First-principles data

Q: What does PBE0 give for TaMn<sub>2</sub>As<sub>2</sub>F<sub>3</sub> (space group C2)?
A: The formation energy is -1.65 eV per atom.

Task: estimate the r2SCAN meta-GGA result for iridarsenite (iridium diarsenide) (space group P2<sub>1</sub>/c).
Answer: theoretical least direct gap 1.19 eV

Task: estimate the r2SCAN meta-GGA result for potassium tellurate(IV) (space group P-3).
Answer: formation energy -1.64 eV per atom

Q: What does HSE06+D3 give for Ni<sub>2</sub>SeBr<sub>2</sub> (space group P-3m1)?
A: The magnetic moment is 0.00 μB per atom.

Task: estimate the r2SCAN meta-GGA result for GaNiPu (space group P-62m).
Answer: volume 17.6 Å³ per atom

Task: estimate the r2SCAN meta-GGA result for Heusler InNi<sub>2</sub>Mg.
Answer: bulk modulus 122 GPa

Task: estimate the r2SCAN meta-GGA result for AlPbO<sub>3</sub> (space group R3).
Answer: volume 11.1 Å³ per atom

Q: What does r2SCAN meta-GGA give for Ti6ZnGa (space group Fm-3m)?
A: The magnetic moment is 0.00 μB per atom.

Task: estimate the HSE06 hybrid DFT result for ordered Cs<sub>0.8</sub>K<sub>0.2</sub>F (space group I4/m).
Answer: theoretical least direct gap 7.43 eV

In experiments on K2MnCl6 (Fm-3m), the volume is 24.92 Å³/atom (diffraction).
Task: estimate the r2SCAN+U result for potassium hexachloromanganate(IV) (space group Fm-3m).
Answer: volume 25.4 Å³ per atom

Task: estimate the DFT (PBE) result for Ga<sub>2</sub>Eu (space group P6/mmm).
Answer: magnetic moment 2.32 μB per atom

Experiment gives Cd(OH)2 (P-3m1) a bulk modulus of 37.6 GPa (powder, 300 K, X-ray diffraction in a diamond anvil cell).
Q: What does r2SCAN+D4, Reuss's bound at 300 K give for cadmium dihydroxide (space group Pmn2<sub>1</sub>)?
A: The Reuss bulk modulus at 300 K by r2SCAN is 58.8 GPa.